DFT results

Crystal & Symmetry & System & Theory & Remark & Result & measured \\
\hline
CdO6Rb2SSe & R-3m & ordered R-3m structure with 100% unlike-atom pairs & DFT-LDA & - & average electron effective mass 0.64 mₑ & - \\
NbSi4Ti & F222 & [001] axis strained uniaxially by +0.75% & DFT (PBEsol) & - & volume per atom 14.2 Å^3/atom & - \\
MnPTe3 & C2/m & - & HSEsol & - & calculated band gap Eg 0.00 eV & - \\
Ge2NiO6Rb2 & C2221 & - & PBE+U & - & volume per atom 17.1 Å^3/atom & - \\
Fe2NiPt & P2/m & biaxially strained by +1.5% in the (001) plane, cell otherwise fixed & DFT (PBE) & - & avg. NN distance rNN 2.638 angstrom; smallest first-neighbour distance of iron 2.638 angstrom; distance from Fe to its farthest first-shell neighbor 2.703 angstrom & - \\
CdNiTe2 & Cm & - & DFT (PBEsol) & - & mean Ni-site bond distance (CN = 4) 2.481 angstrom & - \\
cubic F3RbZn & - & - & DFT (PBE) & without LO-TO splitting & maximum zone-center phonon frequency (no LO-TO splitting) 331 1/cm & - \\
Al2CoRu & P4/mmm & 6 GPa & DFT (PBEsol) & - & a 2.883 angstrom; lattice constant c 5.751 angstrom; density ρ 7.432 g/cc; avg. NN distance rNN 2.480 angstrom; smallest first-neighbour distance of aluminum 2.464 angstrom; distance from Al to its farthest first-shell neighbor 2.983 angstrom & - \\
RbScFeN2 & P-4m2 & - & r2SCAN meta-GGA & not the ground state & density of states within about 0.2 eV of the Fermi energy 0.399 states/eV per atom; spin polarization ratio near the Fermi energy -1.65 %; highest spin magnetic moment among all atomic sites 3.268 μ_B & - \\
PbZrO3 & Amm2 & -1% biaxial strain in the (010) plane & PET-OMat-S (machine-learned potential) & - & volume per atom 14.8 Å^3/atom & unstrained PbZrO3 (Amm2): volume = 14.36 Å³/atom (diffraction) \\
BiSbTe3 & R3m & - & r2SCAN+D3(BJ) & without LO-TO splitting & maximum zone-center phonon frequency (no LO-TO splitting) 165 1/cm & BiSbTe3 (alloy, R-3m): highest zone-centre phonon = 155.5 cm⁻¹ (Raman) \\
AsCo3Mn3P2 & P-6 & - & PET-OMat-S (machine-learned potential) & - & bulk modulus K 162 GPa & - \\
Br2ClCsSn & P4/mmm & - & DFT (PBE) & - & volume per atom 39.2 Å^3/atom & - \\
YSc2InN4 & P2/m & +1% uniaxial strain along [001], other dimensions held & r2SCAN meta-GGA & - & hole conductivity effective mass (directional harmonic mean) 0.448 mₑ; strain energy per atom 1.353 meV/atom; uniaxial stress (tension positive) 3.642 GPa & - \\
Be2GeO7V2 & P-421m & - & PBE+U & - & calculated k-mesh bandgap (can be wider than the actual bandgap, values under 0.1 eV given as 0) 2.41 eV & - \\
rhombohedral AlBiO3 & R3c & -3% equibiaxial strain in (0001) & HSE06@PBE & - & calculated minimum vertical band gap 3.982 eV & - \\